When monoclinic ordered In₀.₅Al₀.₅SiO₃ in #9 is calculated with r2SCAN, the mean atomic volume is 17.7 Å^3/atom.
We ran LDA on hexagonal Nb₅Al₃B in #193 (compare: mixture) and found that its volume V calculated within the local density approximation (LDA) is 15.26 Å^3/atom and its E_f (LDA) is -0.401 eV atom⁻¹.
We ran derived from r2SCAN and from AFQMC on cohesion (with the RPA's size correction) on tetragonal CuAl₂PN₄ in #121 and found that its volumetric cohesive energy from auxiliary-field quantum Monte Carlo is 0.525 eV/Å³.
We ran r2SCAN on cubic Rh₂PdSn in #225 and found that its mean atomic volume is 15.5 Å^3/atom.
When Li3Co2SbO6 in C2/m is calculated with r2SCAN+U, the theoretical density is 5.14 g cm⁻³ and the energy above the lowest-energy combination of other phases is -22 meV atom⁻¹.
When monoclinic NaNi(SO₄)F in #15 is calculated with r2SCAN, the theoretical band gap after complete Na removal is 0.25 eV.
When orthorhombic CsAuGa in #64 is calculated with r2SCAN, the theoretical density is 5.65 g cm⁻³, the energy above the lowest-energy combination of other phases is 220 meV atom⁻¹, the E_coh per atom is 2.44 eV atom⁻¹ and the D(E_F) is 0.35 per eV per atom.
When Re3B in Cmcm (no spin) is calculated with r2SCAN, the mean atomic volume is 12.3 Å^3/atom. Experimentally, Re3B (Cmcm) has a volume of 12.21 Å³/atom (diffraction).
When tetragonal LaMnFeS₄ in #125 is calculated with r2SCAN, the theoretical density is 3.98 g cm⁻³, the energy above the lowest-energy combination of other phases is 10 meV atom⁻¹ and the E_coh per atom is 4.79 eV atom⁻¹.
When Cs2TlBiI6 in Fm-3m is calculated with r2SCAN, the E_f is -1.08 eV atom⁻¹.
When monoclinic FeTaSe₃ in #11 is calculated with r2SCAN+rVV10, the theoretical density is 7.15 g cm⁻³, the energy above the lowest-energy combination of other phases is 14 meV atom⁻¹, the E_coh per atom is 4.98 eV atom⁻¹ and the D(E_F) is 0.13 per eV per atom.
When tetragonal Li₅TaO₅ in #82 is calculated with r2SCAN, the theoretical density is 4.99 g cm⁻³, the energy above the lowest-energy combination of other phases is 53 meV atom⁻¹ and the E_coh per atom is 5.21 eV atom⁻¹.
When KCo2F6 in F-43m (element: Co) is calculated with r2SCAN+U (U by linear response), the E_g (r2SCAN with its own linear-response U, no V) is 3.07 eV.
We ran PBE on orthorhombic LaMnO₃ (lanthanum manganese oxide) in #62 and found that its theoretical density is 6.55 g cm⁻³, its energy above the lowest-energy combination of other phases is -34 meV atom⁻¹, its E_coh per atom is 6.12 eV atom⁻¹ and its D(E_F) is 0.11 per eV per atom. As measured, it has a density of 6.57 g/cm³ and a cohesive energy of 6.084 eV per atom (perovskite).
We ran r2SCAN on orthorhombic Li₂MgAl₂Te₅ in #21 (nonmagnetic calculation) and found that its E_f is -0.89 eV atom⁻¹.
When monoclinic LiInW₂O₈ (lithium indium double tungstate) in #15 is calculated with HSE06, the theoretical min. direct gap is 4.86 eV, the theoretical density is 7.36 g cm⁻³ and the energy above the lowest-energy combination of other phases is 6 meV atom⁻¹. In the lab, it shows a density of 7.42 g/cm³ (X-ray density, X-ray diffraction).